## Ti4Pt3PdSi8 (space group Pm)
BLYP results
remark: doubtful: it includes the strain energy of another functional's geometry
formation energy: -0.3 eV/atom

## ordered AlP0.5As0.5 (space group R3m, no. 160)
PET-OMat-S (machine-learned potential) results
formation energy: -0.5 eV/atom

## Al4Ni3Pt (space group Pm, no. 6)
PBEsol results
formation energy: -0.7 eV/atom

## ilmenite-type lithium tantalate
LDA results
remark: doubtful: it includes the strain energy of another functional's geometry
formation energy: -3.0 eV/atom
experiment: LiTaO3 (rhombohedral, R3c): formation enthalpy -1416 kJ/mol (powder, 298 K, oxide melt solution calorimetry with thermochemical cycle)

## SnPbGe2 (space group R3m)
PET-OMat-S (machine-learned potential) results
formation energy: 0.2 eV/atom

## Ni2FeMn (space group Pmmm, no. 47)
PBEsol results
formation energy: 0.0 eV/atom

## TaVGe2 (space group R-3m, no. 166)
PBE results
formation energy: 0.1 eV/atom

## InFe2 (space group Cmmm, no. 65)
r2SCAN+rVV10 results
remark: not the ground state; doubtful: it includes the strain energy of another functional's geometry
formation energy: 0.3 eV/atom

## ordered In0.75Al0.25Sb0.25As0.75 (space group P3m1, no. 156)
PBEsol results
formation energy: -0.2 eV/atom

## TaSbS5 (space group I4mm)
SCAN results
remark: doubtful: it includes the strain energy of another functional's geometry
formation energy: -0.2 eV/atom

## ordered Mg0.5Zn0.5Sc2O4 (space group F-43m, no. 216)
PBEsol results
formation energy: -3.2 eV/atom

## B3P2As (space group Imm2, no. 44)
PET-OMat-S+D3(BJ) (machine-learned potential) results
formation energy: -0.3 eV/atom

## ordered Mg0.25Hg0.25Zn0.5O (space group P3m1, no. 156)
LDA results
formation energy: -1.7 eV/atom

## NiPtPdMn (space group Pmmm, no. 47)
MACE-MPA-0 (machine-learned potential) results
formation energy: -0.3 eV/atom

## tin nitride (Sn3N4) (space group I-43d, no. 220)
r2SCAN results
formation energy: 0.2 eV/atom

## HfSiC2 (space group P3m1, no. 156)
PET-OMat-S (machine-learned potential) results
formation energy: -0.1 eV/atom

## NiSc5N6 (space group P-3m1, no. 164)
r2SCAN results
remark: doubtful: it includes the strain energy of another functional's geometry
formation energy: -1.7 eV/atom

## Ti2PbBaO6 (space group Amm2, no. 38)
RPBE results
formation energy: -2.5 eV/atom

## Al2MnB6 (space group R-3m, no. 166)
PBE results
formation energy: -0.1 eV/atom

## LiNbO3 (space group R3), R3 order with 43% unlike pairs
PBEsol results
formation energy: -2.5 eV/atom
experiment: LiNbO3 (R3c): formation enthalpy -1338 kJ/mol

## HfMoN2 (space group P-6m2)
PBE results
remark: doubtful
formation energy: -0.8 eV/atom

## ordered CdS0.25Se0.5Te0.25 (space group C2/m, no. 12)
PET-OMAD-S (machine-learned potential) results
formation energy: -0.4 eV/atom

## Nb4CN3 (space group P-3m1, no. 164)
PBEsol results
formation energy: -1.2 eV/atom

## β-MgPd3 (space group Pm-3m)
SCAN results
remark: doubtful: it includes the strain energy of another functional's geometry
formation energy: -0.5 eV/atom